compound & symmetry & system & method & remark & result & measured \\
\hline
B1 Lu1 O3 & C2/c, monoclinic & temperature: 300 & Boltzmann equation in PET-MAD, on a structure that the potential relaxed and DFT didn't & - & mean lattice thermal conductivity κ$_{L}$ at room temperature (BTE, machine learning potential) 4.19 W m⁻¹ K⁻¹; largest principal value of the lattice thermal conductivity tensor at room temperature (machine learning interatomic potential, phonon BTE) 4.90 W m⁻¹ K⁻¹; lowest principal lattice thermal conductivity (LTC) at room temperature from a phonon BTE calculation with a machine learning potential (MLP) 3.53 W m⁻¹ K⁻¹; ratio of maximum to minimum directional lattice thermal conductivity at room temperature from the Boltzmann transport equation with a machine learning interatomic potential 1.39; mean lattice contribution to the thermal conductivity at room temperature with all elements monoisotopic (Boltzmann equation, machine-learnt potential) 4.20 W m⁻¹ K⁻¹; avg. phonon linewidth/frequency (300 K, BTE, ML potential) 2.46 % & - \\
MgAlON & R3m & temperature: 300, grain: 20 & Boltzmann equation in PET-MAD, on a structure that the potential relaxed and DFT didn't & - & mean lattice thermal conductivity κ$_{L}$ at room temperature (BTE, machine learning potential) 120.39 W m⁻¹ K⁻¹; largest principal value of the lattice thermal conductivity tensor at room temperature (machine learning interatomic potential, phonon BTE) 135.55 W m⁻¹ K⁻¹; lowest principal lattice thermal conductivity (LTC) at room temperature from a phonon BTE calculation with a machine learning potential (MLP) 90.07 W m⁻¹ K⁻¹; ratio of maximum to minimum directional lattice thermal conductivity at room temperature from the Boltzmann transport equation with a machine learning interatomic potential 1.50; mean lattice contribution to the thermal conductivity at room temperature with all elements monoisotopic (Boltzmann equation, machine-learnt potential) 131.58 W m⁻¹ K⁻¹; avg. phonon linewidth/frequency (300 K, BTE, ML potential) 0.27 % & - \\
ZnB26C4 & C2/m & temperature: 300 & Boltzmann equation in PET-MAD, on a structure that the potential relaxed and DFT didn't & - & mean lattice thermal conductivity κ$_{L}$ at room temperature (BTE, machine learning potential) 31.47 W m⁻¹ K⁻¹; largest principal value of the lattice thermal conductivity tensor at room temperature (machine learning interatomic potential, phonon BTE) 41.06 W m⁻¹ K⁻¹; lowest principal lattice thermal conductivity (LTC) at room temperature from a phonon BTE calculation with a machine learning potential (MLP) 21.27 W m⁻¹ K⁻¹; ratio of maximum to minimum directional lattice thermal conductivity at room temperature from the Boltzmann transport equation with a machine learning interatomic potential 1.93; mean lattice contribution to the thermal conductivity at room temperature with all elements monoisotopic (Boltzmann equation, machine-learnt potential) 35.41 W m⁻¹ K⁻¹; avg. phonon linewidth/frequency (300 K, BTE, ML potential) 0.47 % & - \\
Cu3 S4 Ta1 & P$\bar{4}$3m, cubic & temperature: 300 & Boltzmann equation in PET-MAD, on a structure that the potential relaxed and DFT didn't & - & mean lattice thermal conductivity κ$_{L}$ at room temperature (BTE, machine learning potential) 4.12 W m⁻¹ K⁻¹; largest principal value of the lattice thermal conductivity tensor at room temperature (machine learning interatomic potential, phonon BTE) 4.12 W m⁻¹ K⁻¹; lowest principal lattice thermal conductivity (LTC) at room temperature from a phonon BTE calculation with a machine learning potential (MLP) 4.12 W m⁻¹ K⁻¹; ratio of maximum to minimum directional lattice thermal conductivity at room temperature from the Boltzmann transport equation with a machine learning interatomic potential 1.00; mean lattice contribution to the thermal conductivity at room temperature with all elements monoisotopic (Boltzmann equation, machine-learnt potential) 4.15 W m⁻¹ K⁻¹; avg. phonon linewidth/frequency (300 K, BTE, ML potential) 3.01 % & - \\
Cu1 O2 Rh1 & R$\bar{3}$m, rhombohedral & temperature: 300 & Boltzmann equation in PET-OMat, on a structure that the potential relaxed and DFT didn't & - & mean lattice thermal conductivity κ$_{L}$ at room temperature (BTE, machine learning potential) 27.53 W m⁻¹ K⁻¹; largest principal value of the lattice thermal conductivity tensor at room temperature (machine learning interatomic potential, phonon BTE) 28.06 W m⁻¹ K⁻¹; lowest principal lattice thermal conductivity (LTC) at room temperature from a phonon BTE calculation with a machine learning potential (MLP) 26.46 W m⁻¹ K⁻¹; ratio of maximum to minimum directional lattice thermal conductivity at room temperature from the Boltzmann transport equation with a machine learning interatomic potential 1.06; mean lattice contribution to the thermal conductivity at room temperature with all elements monoisotopic (Boltzmann equation, machine-learnt potential) 27.86 W m⁻¹ K⁻¹; avg. phonon linewidth/frequency (300 K, BTE, ML potential) 7.18 % & - \\
zeta-V$_{2}$O$_{5}$ & - & temperature: 300 & Boltzmann equation in PET-MAD, on a structure that the potential relaxed and DFT didn't & - & mean lattice thermal conductivity κ$_{L}$ at room temperature (BTE, machine learning potential) 3.72 W m⁻¹ K⁻¹; largest principal value of the lattice thermal conductivity tensor at room temperature (machine learning interatomic potential, phonon BTE) 6.66 W m⁻¹ K⁻¹; lowest principal lattice thermal conductivity (LTC) at room temperature from a phonon BTE calculation with a machine learning potential (MLP) 1.53 W m⁻¹ K⁻¹; ratio of maximum to minimum directional lattice thermal conductivity at room temperature from the Boltzmann transport equation with a machine learning interatomic potential 4.37; mean lattice contribution to the thermal conductivity at room temperature with all elements monoisotopic (Boltzmann equation, machine-learnt potential) 3.72 W m⁻¹ K⁻¹; avg. phonon linewidth/frequency (300 K, BTE, ML potential) 3.12 % & V2O5 (Pmmn): thermal conductivity 4.4 W/(m K) (298 K) \\
Be1 Ca1 Mg1 Sb2 & P3m1, trigonal & temperature: 300, grain: 50 & Boltzmann equation in PET-MAD, on a structure that the potential relaxed and DFT didn't & - & mean lattice thermal conductivity κ$_{L}$ at room temperature (BTE, machine learning potential) 3.21 W m⁻¹ K⁻¹; largest principal value of the lattice thermal conductivity tensor at room temperature (machine learning interatomic potential, phonon BTE) 3.35 W m⁻¹ K⁻¹; lowest principal lattice thermal conductivity (LTC) at room temperature from a phonon BTE calculation with a machine learning potential (MLP) 2.94 W m⁻¹ K⁻¹; ratio of maximum to minimum directional lattice thermal conductivity at room temperature from the Boltzmann transport equation with a machine learning interatomic potential 1.14; mean lattice contribution to the thermal conductivity at room temperature with all elements monoisotopic (Boltzmann equation, machine-learnt potential) 3.24 W m⁻¹ K⁻¹; avg. phonon linewidth/frequency (300 K, BTE, ML potential) 3.21 % & - \\
Be2 Ga1 Li1 Te4 & I$\bar{4}$2m, tetragonal & temperature: 300 & Boltzmann equation in PET-MAD, on a structure that the potential relaxed and DFT didn't & - & mean lattice thermal conductivity κ$_{L}$ at room temperature (BTE, machine learning potential) 14.71 W m⁻¹ K⁻¹; largest principal value of the lattice thermal conductivity tensor at room temperature (machine learning interatomic potential, phonon BTE) 15.94 W m⁻¹ K⁻¹; lowest principal lattice thermal conductivity (LTC) at room temperature from a phonon BTE calculation with a machine learning potential (MLP) 14.09 W m⁻¹ K⁻¹; ratio of maximum to minimum directional lattice thermal conductivity at room temperature from the Boltzmann transport equation with a machine learning interatomic potential 1.13; mean lattice contribution to the thermal conductivity at room temperature with all elements monoisotopic (Boltzmann equation, machine-learnt potential) 15.97 W m⁻¹ K⁻¹; avg. phonon linewidth/frequency (300 K, BTE, ML potential) 0.69 % & - \\
F1 Hf1 N1 & F$\bar{4}$3m, cubic & temperature: 300, grain: 20 & Boltzmann equation in PET-MAD, on a structure that the potential relaxed and DFT didn't & - & mean lattice thermal conductivity κ$_{L}$ at room temperature (BTE, machine learning potential) 7.65 W m⁻¹ K⁻¹; largest principal value of the lattice thermal conductivity tensor at room temperature (machine learning interatomic potential, phonon BTE) 7.65 W m⁻¹ K⁻¹; lowest principal lattice thermal conductivity (LTC) at room temperature from a phonon BTE calculation with a machine learning potential (MLP) 7.65 W m⁻¹ K⁻¹; ratio of maximum to minimum directional lattice thermal conductivity at room temperature from the Boltzmann transport equation with a machine learning interatomic potential 1.00; mean lattice contribution to the thermal conductivity at room temperature with all elements monoisotopic (Boltzmann equation, machine-learnt potential) 7.66 W m⁻¹ K⁻¹; avg. phonon linewidth/frequency (300 K, BTE, ML potential) 5.40 % & - \\
Ge1 Mg1 N2 & I$\bar{4}$2d, tetragonal & temperature: 300 & Boltzmann equation in PET-MAD, on a structure that the potential relaxed and DFT didn't & - & mean lattice thermal conductivity κ$_{L}$ at room temperature (BTE, machine learning potential) 62.45 W m⁻¹ K⁻¹; largest principal value of the lattice thermal conductivity tensor at room temperature (machine learning interatomic potential, phonon BTE) 64.44 W m⁻¹ K⁻¹; lowest principal lattice thermal conductivity (LTC) at room temperature from a phonon BTE calculation with a machine learning potential (MLP) 61.45 W m⁻¹ K⁻¹; ratio of maximum to minimum directional lattice thermal conductivity at room temperature from the Boltzmann transport equation with a machine learning interatomic potential 1.05; mean lattice contribution to the thermal conductivity at room temperature with all elements monoisotopic (Boltzmann equation, machine-learnt potential) 70.03 W m⁻¹ K⁻¹; avg. phonon linewidth/frequency (300 K, BTE, ML potential) 0.36 % & - \\
ZnGe2Se & R3m & temperature: 300, grain: 20 & Boltzmann equation in PET-MAD, on a structure that the potential relaxed and DFT didn't & - & mean lattice thermal conductivity κ$_{L}$ at room temperature (BTE, machine learning potential) 18.57 W m⁻¹ K⁻¹; largest principal value of the lattice thermal conductivity tensor at room temperature (machine learning interatomic potential, phonon BTE) 19.39 W m⁻¹ K⁻¹; lowest principal lattice thermal conductivity (LTC) at room temperature from a phonon BTE calculation with a machine learning potential (MLP) 16.93 W m⁻¹ K⁻¹; ratio of maximum to minimum directional lattice thermal conductivity at room temperature from the Boltzmann transport equation with a machine learning interatomic potential 1.15; mean lattice contribution to the thermal conductivity at room temperature with all elements monoisotopic (Boltzmann equation, machine-learnt potential) 19.85 W m⁻¹ K⁻¹; avg. phonon linewidth/frequency (300 K, BTE, ML potential) 0.79 % & - \\
NbVO5 & P4/n & temperature: 300 & Boltzmann equation in PET-MAD, on a structure that the potential relaxed and DFT didn't & - & mean lattice thermal conductivity κ$_{L}$ at room temperature (BTE, machine learning potential) 5.05 W m⁻¹ K⁻¹; largest principal value of the lattice thermal conductivity tensor at room temperature (machine learning interatomic potential, phonon BTE) 5.94 W m⁻¹ K⁻¹; lowest principal lattice thermal conductivity (LTC) at room temperature from a phonon BTE calculation with a machine learning potential (MLP) 3.27 W m⁻¹ K⁻¹; ratio of maximum to minimum directional lattice thermal conductivity at room temperature from the Boltzmann transport equation with a machine learning interatomic potential 1.82; mean lattice contribution to the thermal conductivity at room temperature with all elements monoisotopic (Boltzmann equation, machine-learnt potential) 5.05 W m⁻¹ K⁻¹; avg. phonon linewidth/frequency (300 K, BTE, ML potential) 2.51 % & - \\
Al1 Ge1 Re1 & I4mm, tetragonal & temperature: 300 & Boltzmann equation in PET-MAD, on a structure that the potential relaxed and DFT didn't & - & mean lattice thermal conductivity κ$_{L}$ at room temperature (BTE, machine learning potential) 20.53 W m⁻¹ K⁻¹; largest principal value of the lattice thermal conductivity tensor at room temperature (machine learning interatomic potential, phonon BTE) 20.65 W m⁻¹ K⁻¹; lowest principal lattice thermal conductivity (LTC) at room temperature from a phonon BTE calculation with a machine learning potential (MLP) 20.29 W m⁻¹ K⁻¹; ratio of maximum to minimum directional lattice thermal conductivity at room temperature from the Boltzmann transport equation with a machine learning interatomic potential 1.02; mean lattice contribution to the thermal conductivity at room temperature with all elements monoisotopic (Boltzmann equation, machine-learnt potential) 21.11 W m⁻¹ K⁻¹; avg. phonon linewidth/frequency (300 K, BTE, ML potential) 0.65 % & - \\
BeZrN2 & I-42d & temperature: 300 & Boltzmann equation in PET-MAD, on a structure that the potential relaxed and DFT didn't & - & mean lattice thermal conductivity κ$_{L}$ at room temperature (BTE, machine learning potential) 5.95 W m⁻¹ K⁻¹; largest principal value of the lattice thermal conductivity tensor at room temperature (machine learning interatomic potential, phonon BTE) 6.15 W m⁻¹ K⁻¹; lowest principal lattice thermal conductivity (LTC) at room temperature from a phonon BTE calculation with a machine learning potential (MLP) 5.54 W m⁻¹ K⁻¹; ratio of maximum to minimum directional lattice thermal conductivity at room temperature from the Boltzmann transport equation with a machine learning interatomic potential 1.11; mean lattice contribution to the thermal conductivity at room temperature with all elements monoisotopic (Boltzmann equation, machine-learnt potential) 6.01 W m⁻¹ K⁻¹; avg. phonon linewidth/frequency (300 K, BTE, ML potential) 2.20 % & - \\
Ag2ZnGeSe4 & I-4 & temperature: 300 & Boltzmann equation in PET-MAD, on a structure that the potential relaxed and DFT didn't & - & mean lattice thermal conductivity κ$_{L}$ at room temperature (BTE, machine learning potential) 0.59 W m⁻¹ K⁻¹; largest principal value of the lattice thermal conductivity tensor at room temperature (machine learning interatomic potential, phonon BTE) 0.63 W m⁻¹ K⁻¹; lowest principal lattice thermal conductivity (LTC) at room temperature from a phonon BTE calculation with a machine learning potential (MLP) 0.52 W m⁻¹ K⁻¹; ratio of maximum to minimum directional lattice thermal conductivity at room temperature from the Boltzmann transport equation with a machine learning interatomic potential 1.20; mean lattice contribution to the thermal conductivity at room temperature with all elements monoisotopic (Boltzmann equation, machine-learnt potential) 0.60 W m⁻¹ K⁻¹; avg. phonon linewidth/frequency (300 K, BTE, ML potential) 6.01 % & - \\
SnGeSi4 & P-3m1 & temperature: 300 & Boltzmann equation in PET-MAD, on a structure that the potential relaxed and DFT didn't & - & mean lattice thermal conductivity κ$_{L}$ at room temperature (BTE, machine learning potential) 32.27 W m⁻¹ K⁻¹; largest principal value of the lattice thermal conductivity tensor at room temperature (machine learning interatomic potential, phonon BTE) 40.99 W m⁻¹ K⁻¹; lowest principal lattice thermal conductivity (LTC) at room temperature from a phonon BTE calculation with a machine learning potential (MLP) 14.83 W m⁻¹ K⁻¹; ratio of maximum to minimum directional lattice thermal conductivity at room temperature from the Boltzmann transport equation with a machine learning interatomic potential 2.76; mean lattice contribution to the thermal conductivity at room temperature with all elements monoisotopic (Boltzmann equation, machine-learnt potential) 35.40 W m⁻¹ K⁻¹; avg. phonon linewidth/frequency (300 K, BTE, ML potential) 0.36 % & - \\
Gd1 O2 S1 Y1 & P3m1, trigonal & temperature: 300 & Boltzmann equation in PET-OMat, on a structure that the potential relaxed and DFT didn't & - & mean lattice thermal conductivity κ$_{L}$ at room temperature (BTE, machine learning potential) 10.60 W m⁻¹ K⁻¹; largest principal value of the lattice thermal conductivity tensor at room temperature (machine learning interatomic potential, phonon BTE) 12.02 W m⁻¹ K⁻¹; lowest principal lattice thermal conductivity (LTC) at room temperature from a phonon BTE calculation with a machine learning potential (MLP) 7.74 W m⁻¹ K⁻¹; ratio of maximum to minimum directional lattice thermal conductivity at room temperature from the Boltzmann transport equation with a machine learning interatomic potential 1.55; mean lattice contribution to the thermal conductivity at room temperature with all elements monoisotopic (Boltzmann equation, machine-learnt potential) 10.71 W m⁻¹ K⁻¹; avg. phonon linewidth/frequency (300 K, BTE, ML potential) 1.49 % & - \\
HfWRe2N6 & C2221 & temperature: 300 & Boltzmann equation in PET-MAD, on a structure that the potential relaxed and DFT didn't & - & mean lattice thermal conductivity κ$_{L}$ at room temperature (BTE, machine learning potential) 20.73 W m⁻¹ K⁻¹; largest principal value of the lattice thermal conductivity tensor at room temperature (machine learning interatomic potential, phonon BTE) 26.29 W m⁻¹ K⁻¹; lowest principal lattice thermal conductivity (LTC) at room temperature from a phonon BTE calculation with a machine learning potential (MLP) 10.29 W m⁻¹ K⁻¹; ratio of maximum to minimum directional lattice thermal conductivity at room temperature from the Boltzmann transport equation with a machine learning interatomic potential 2.55; mean lattice contribution to the thermal conductivity at room temperature with all elements monoisotopic (Boltzmann equation, machine-learnt potential) 21.40 W m⁻¹ K⁻¹; avg. phonon linewidth/frequency (300 K, BTE, ML potential) 0.47 % & - \\
Co1 Ge2 Na1 O6 & P$\bar{3}$1m, trigonal & temperature: 300 & Boltzmann equation in PET-MAD, on a structure that the potential relaxed and DFT didn't & - & mean lattice thermal conductivity κ$_{L}$ at room temperature (BTE, machine learning potential) 14.69 W m⁻¹ K⁻¹; largest principal value of the lattice thermal conductivity tensor at room temperature (machine learning interatomic potential, phonon BTE) 21.10 W m⁻¹ K⁻¹; lowest principal lattice thermal conductivity (LTC) at room temperature from a phonon BTE calculation with a machine learning potential (MLP) 1.88 W m⁻¹ K⁻¹; ratio of maximum to minimum directional lattice thermal conductivity at room temperature from the Boltzmann transport equation with a machine learning interatomic potential 11.25; mean lattice contribution to the thermal conductivity at room temperature with all elements monoisotopic (Boltzmann equation, machine-learnt potential) 14.98 W m⁻¹ K⁻¹; avg. phonon linewidth/frequency (300 K, BTE, ML potential) 1.39 % & - \\
Ir2 Lu1 Sb2 V1 & P$\bar{4}$m2, tetragonal & temperature: 300 & Boltzmann equation in PET-MAD, on a structure that the potential relaxed and DFT didn't & - & mean lattice thermal conductivity κ$_{L}$ at room temperature (BTE, machine learning potential) 3.43 W m⁻¹ K⁻¹; largest principal value of the lattice thermal conductivity tensor at room temperature (machine learning interatomic potential, phonon BTE) 3.88 W m⁻¹ K⁻¹; lowest principal lattice thermal conductivity (LTC) at room temperature from a phonon BTE calculation with a machine learning potential (MLP) 2.52 W m⁻¹ K⁻¹; ratio of maximum to minimum directional lattice thermal conductivity at room temperature from the Boltzmann transport equation with a machine learning interatomic potential 1.54; mean lattice contribution to the thermal conductivity at room temperature with all elements monoisotopic (Boltzmann equation, machine-learnt potential) 3.44 W m⁻¹ K⁻¹; avg. phonon linewidth/frequency (300 K, BTE, ML potential) 1.42 % & - \\
ordered Mg$_{0.375}$Cd$_{0.625}$Se$_{2}$ & R$\bar{3}$, rhombohedral & temperature: 300 & Boltzmann equation in PET-MAD, on a structure that the potential relaxed and DFT didn't & - & mean lattice thermal conductivity κ$_{L}$ at room temperature (BTE, machine learning potential) 1.39 W m⁻¹ K⁻¹; largest principal value of the lattice thermal conductivity tensor at room temperature (machine learning interatomic potential, phonon BTE) 1.39 W m⁻¹ K⁻¹; lowest principal lattice thermal conductivity (LTC) at room temperature from a phonon BTE calculation with a machine learning potential (MLP) 1.38 W m⁻¹ K⁻¹; ratio of maximum to minimum directional lattice thermal conductivity at room temperature from the Boltzmann transport equation with a machine learning interatomic potential 1.01; mean lattice contribution to the thermal conductivity at room temperature with all elements monoisotopic (Boltzmann equation, machine-learnt potential) 1.40 W m⁻¹ K⁻¹; avg. phonon linewidth/frequency (300 K, BTE, ML potential) 2.93 % & - \\
MnAl2O4 spinel & Fd-3m & temperature: 300 & Boltzmann equation in PET-OMat, on a structure that the potential relaxed and DFT didn't & without scattering by spins & mean lattice thermal conductivity κ$_{L}$ at room temperature (BTE, machine learning potential) 13.07 W m⁻¹ K⁻¹; largest principal value of the lattice thermal conductivity tensor at room temperature (machine learning interatomic potential, phonon BTE) 13.07 W m⁻¹ K⁻¹; lowest principal lattice thermal conductivity (LTC) at room temperature from a phonon BTE calculation with a machine learning potential (MLP) 13.07 W m⁻¹ K⁻¹; ratio of maximum to minimum directional lattice thermal conductivity at room temperature from the Boltzmann transport equation with a machine learning interatomic potential 1.00; mean lattice contribution to the thermal conductivity at room temperature with all elements monoisotopic (Boltzmann equation, machine-learnt potential) 13.08 W m⁻¹ K⁻¹; κ$_{lat}$ (a axis, 300 K, MLIP-BTE) 13.07 W m⁻¹ K⁻¹ & - \\
Br2 N1 Re1 & Imm2, orthorhombic & temperature: 300 & Boltzmann equation in PET-MAD, on a structure that the potential relaxed and DFT didn't & - & mean lattice thermal conductivity κ$_{L}$ at room temperature (BTE, machine learning potential) 8.44 W m⁻¹ K⁻¹; largest principal value of the lattice thermal conductivity tensor at room temperature (machine learning interatomic potential, phonon BTE) 17.47 W m⁻¹ K⁻¹; lowest principal lattice thermal conductivity (LTC) at room temperature from a phonon BTE calculation with a machine learning potential (MLP) 0.38 W m⁻¹ K⁻¹; ratio of maximum to minimum directional lattice thermal conductivity at room temperature from the Boltzmann transport equation with a machine learning interatomic potential 46.28; mean lattice contribution to the thermal conductivity at room temperature with all elements monoisotopic (Boltzmann equation, machine-learnt potential) 8.51 W m⁻¹ K⁻¹; avg. phonon linewidth/frequency (300 K, BTE, ML potential) 1.10 % & - \\
NiPd4O5 & Ama2 & temperature: 300 & Boltzmann equation in PET-OMat, on a structure that the potential relaxed and DFT didn't & - & mean lattice thermal conductivity κ$_{L}$ at room temperature (BTE, machine learning potential) 40.11 W m⁻¹ K⁻¹; largest principal value of the lattice thermal conductivity tensor at room temperature (machine learning interatomic potential, phonon BTE) 45.81 W m⁻¹ K⁻¹; lowest principal lattice thermal conductivity (LTC) at room temperature from a phonon BTE calculation with a machine learning potential (MLP) 33.59 W m⁻¹ K⁻¹; ratio of maximum to minimum directional lattice thermal conductivity at room temperature from the Boltzmann transport equation with a machine learning interatomic potential 1.36; mean lattice contribution to the thermal conductivity at room temperature with all elements monoisotopic (Boltzmann equation, machine-learnt potential) 44.10 W m⁻¹ K⁻¹; avg. phonon linewidth/frequency (300 K, BTE, ML potential) 0.51 % & - \\
Ag4Ba3Sr3Te14 & P63/m & temperature: 300 & Boltzmann equation in PET-MAD, on a structure that the potential relaxed and DFT didn't & - & mean lattice thermal conductivity κ$_{L}$ at room temperature (BTE, machine learning potential) 0.34 W m⁻¹ K⁻¹; largest principal value of the lattice thermal conductivity tensor at room temperature (machine learning interatomic potential, phonon BTE) 0.46 W m⁻¹ K⁻¹; lowest principal lattice thermal conductivity (LTC) at room temperature from a phonon BTE calculation with a machine learning potential (MLP) 0.29 W m⁻¹ K⁻¹; ratio of maximum to minimum directional lattice thermal conductivity at room temperature from the Boltzmann transport equation with a machine learning interatomic potential 1.61; mean lattice contribution to the thermal conductivity at room temperature with all elements monoisotopic (Boltzmann equation, machine-learnt potential) 0.34 W m⁻¹ K⁻¹; avg. phonon linewidth/frequency (300 K, BTE, ML potential) 6.69 % & - \\
Be2 Ge1 N4 Si1 & I$\bar{4}$, tetragonal & temperature: 300 & Boltzmann equation in PET-MAD, on a structure that the potential relaxed and DFT didn't & - & mean lattice thermal conductivity κ$_{L}$ at room temperature (BTE, machine learning potential) 85.89 W m⁻¹ K⁻¹; largest principal value of the lattice thermal conductivity tensor at room temperature (machine learning interatomic potential, phonon BTE) 89.16 W m⁻¹ K⁻¹; lowest principal lattice thermal conductivity (LTC) at room temperature from a phonon BTE calculation with a machine learning potential (MLP) 84.25 W m⁻¹ K⁻¹; ratio of maximum to minimum directional lattice thermal conductivity at room temperature from the Boltzmann transport equation with a machine learning interatomic potential 1.06; mean lattice contribution to the thermal conductivity at room temperature with all elements monoisotopic (Boltzmann equation, machine-learnt potential) 99.17 W m⁻¹ K⁻¹; avg. phonon linewidth/frequency (300 K, BTE, ML potential) 0.22 % & - \\
Cd1 P4 & P2$_{1}$/c, monoclinic & temperature: 300 & Boltzmann equation in PET-MAD, on a structure that the potential relaxed and DFT didn't & - & mean lattice thermal conductivity κ$_{L}$ at room temperature (BTE, machine learning potential) 1.19 W m⁻¹ K⁻¹; largest principal value of the lattice thermal conductivity tensor at room temperature (machine learning interatomic potential, phonon BTE) 1.50 W m⁻¹ K⁻¹; lowest principal lattice thermal conductivity (LTC) at room temperature from a phonon BTE calculation with a machine learning potential (MLP) 0.84 W m⁻¹ K⁻¹; ratio of maximum to minimum directional lattice thermal conductivity at room temperature from the Boltzmann transport equation with a machine learning interatomic potential 1.78; mean lattice contribution to the thermal conductivity at room temperature with all elements monoisotopic (Boltzmann equation, machine-learnt potential) 1.20 W m⁻¹ K⁻¹; avg. phonon linewidth/frequency (300 K, BTE, ML potential) 3.86 % & - \\
Li1 Nb1 O2 & P6$_{3}$/mmc, hexagonal & temperature: 300 & Boltzmann equation in PET-MAD, on a structure that the potential relaxed and DFT didn't & - & mean lattice thermal conductivity κ$_{L}$ at room temperature (BTE, machine learning potential) 13.16 W m⁻¹ K⁻¹; largest principal value of the lattice thermal conductivity tensor at room temperature (machine learning interatomic potential, phonon BTE) 17.51 W m⁻¹ K⁻¹; lowest principal lattice thermal conductivity (LTC) at room temperature from a phonon BTE calculation with a machine learning potential (MLP) 4.47 W m⁻¹ K⁻¹; ratio of maximum to minimum directional lattice thermal conductivity at room temperature from the Boltzmann transport equation with a machine learning interatomic potential 3.91; mean lattice contribution to the thermal conductivity at room temperature with all elements monoisotopic (Boltzmann equation, machine-learnt potential) 13.25 W m⁻¹ K⁻¹; avg. phonon linewidth/frequency (300 K, BTE, ML potential) 2.33 % & - \\
RuAl2 & I4/mmm & temperature: 300 & Boltzmann equation in PET-MAD, on a structure that the potential relaxed and DFT didn't & without scattering by electrons & mean lattice thermal conductivity κ$_{L}$ at room temperature (BTE, machine learning potential) 20.26 W m⁻¹ K⁻¹; largest principal value of the lattice thermal conductivity tensor at room temperature (machine learning interatomic potential, phonon BTE) 20.60 W m⁻¹ K⁻¹; lowest principal lattice thermal conductivity (LTC) at room temperature from a phonon BTE calculation with a machine learning potential (MLP) 20.09 W m⁻¹ K⁻¹; ratio of maximum to minimum directional lattice thermal conductivity at room temperature from the Boltzmann transport equation with a machine learning interatomic potential 1.03; mean lattice contribution to the thermal conductivity at room temperature with all elements monoisotopic (Boltzmann equation, machine-learnt potential) 21.48 W m⁻¹ K⁻¹; κ$_{lat}$ (a axis, 300 K, MLIP-BTE) 20.09 W m⁻¹ K⁻¹ & RuAl2 (Fddd): thermal conductivity 13 W/(m K) (polycrystal, 89% dense, 295 K, total conductivity of a poor electrical conductor) \\
SnGeTe2 & R3m & temperature: 300 & Boltzmann equation in PET-MAD, on a structure that the potential relaxed and DFT didn't & - & mean lattice thermal conductivity κ$_{L}$ at room temperature (BTE, machine learning potential) 1.45 W m⁻¹ K⁻¹; largest principal value of the lattice thermal conductivity tensor at room temperature (machine learning interatomic potential, phonon BTE) 1.65 W m⁻¹ K⁻¹; lowest principal lattice thermal conductivity (LTC) at room temperature from a phonon BTE calculation with a machine learning potential (MLP) 1.03 W m⁻¹ K⁻¹; ratio of maximum to minimum directional lattice thermal conductivity at room temperature from the Boltzmann transport equation with a machine learning interatomic potential 1.60; mean lattice contribution to the thermal conductivity at room temperature with all elements monoisotopic (Boltzmann equation, machine-learnt potential) 1.46 W m⁻¹ K⁻¹; avg. phonon linewidth/frequency (300 K, BTE, ML potential) 2.50 % & - \\
ordered Mg$_{0.25}$Zn$_{0.75}$O & P$\bar{4}$3m, cubic & temperature: 300, grain: 20 & Boltzmann equation in PET-MAD, on a structure that the potential relaxed and DFT didn't & - & mean lattice thermal conductivity κ$_{L}$ at room temperature (BTE, machine learning potential) 38.75 W m⁻¹ K⁻¹; largest principal value of the lattice thermal conductivity tensor at room temperature (machine learning interatomic potential, phonon BTE) 38.75 W m⁻¹ K⁻¹; lowest principal lattice thermal conductivity (LTC) at room temperature from a phonon BTE calculation with a machine learning potential (MLP) 38.75 W m⁻¹ K⁻¹; ratio of maximum to minimum directional lattice thermal conductivity at room temperature from the Boltzmann transport equation with a machine learning interatomic potential 1.00; mean lattice contribution to the thermal conductivity at room temperature with all elements monoisotopic (Boltzmann equation, machine-learnt potential) 42.32 W m⁻¹ K⁻¹; avg. phonon linewidth/frequency (300 K, BTE, ML potential) 0.95 % & - \\
Cs1 Cu1 Te4 Ti1 Tl2 & P2$_{1}$2$_{1}$2$_{1}$, orthorhombic & temperature: 300 & Boltzmann equation in PET-MAD, on a structure that the potential relaxed and DFT didn't & - & mean lattice thermal conductivity κ$_{L}$ at room temperature (BTE, machine learning potential) 0.19 W m⁻¹ K⁻¹; largest principal value of the lattice thermal conductivity tensor at room temperature (machine learning interatomic potential, phonon BTE) 0.24 W m⁻¹ K⁻¹; lowest principal lattice thermal conductivity (LTC) at room temperature from a phonon BTE calculation with a machine learning potential (MLP) 0.16 W m⁻¹ K⁻¹; ratio of maximum to minimum directional lattice thermal conductivity at room temperature from the Boltzmann transport equation with a machine learning interatomic potential 1.47; mean lattice contribution to the thermal conductivity at room temperature with all elements monoisotopic (Boltzmann equation, machine-learnt potential) 0.19 W m⁻¹ K⁻¹; avg. phonon linewidth/frequency (300 K, BTE, ML potential) 5.53 % & - \\